Simulation summary

La6Sb3SeS2 [C2/m] by MACE-MPA-0 (machine-learned potential) -> Hill-averaged shear modulus GH 34.44 GPa, isotropic Young's modulus in the Voigt–Reuss–Hill (VRH) scheme 86.78 GPa, ω_max(Γ) of the simulation cell 186.9 cm⁻¹, enthalpy of mixing ΔH_mix from the P4/mmm end members La2SbSe and La2SbS -0.253 meV atom⁻¹, ν (Hill average) 0.260, longitudinal sound speed in the polycrystalline material 4.209 km/s
NbZrBa2O6 [Fm-3m, cubic] by optB88-vdW -> volume 14 Å³/atom
Ca2SbI [R-3m, rhombohedral] by LDA -> CBM effective mass 0.34 m_e
ZnMg5S2Se2Te2 [P1, triclinic] by PBEsol -> calculated bandgap 1.6 eV
L12 TiAl3 [Pm-3m] by EAM (force field) -> lowest zone-centre optic mode frequency (negative when imaginary) 152.6 cm⁻¹
Ta2NbMoS8 [Pmm2] by r2SCAN+D3(BJ) -> volume 19 Å³/atom
Ga2InAsSb2 [Imm2] by N12 (remark: without LO-TO splitting) -> highest phonon wavenumber at q = 0 (without LO–TO splitting) 226 cm⁻¹
Ge4SSe3 [Pmmm, orthorhombic] by r2SCAN -> lowest zone-centre optic mode frequency (negative when imaginary) -143.2 cm⁻¹
HfSb2 (hafnium diantimonide) [I4/mcm, tetragonal] by HSE06 -> bulk elastic modulus 99 GPa
hexagonal vanadium diboride by SCAN -> volume 8 Å³/atom; vs observed: volume 7.82 Å³/atom (diffraction)
SnZn2AuBa [I4mm, tetragonal] by PET-MAD-S 1.6 (machine-learned potential) -> volume 24 Å³/atom
ZrV3P2 [I4mm] by PET-OMat-S (machine-learned potential) -> elastic stiffness c44 90.10 GPa, ν (Hill average) 0.296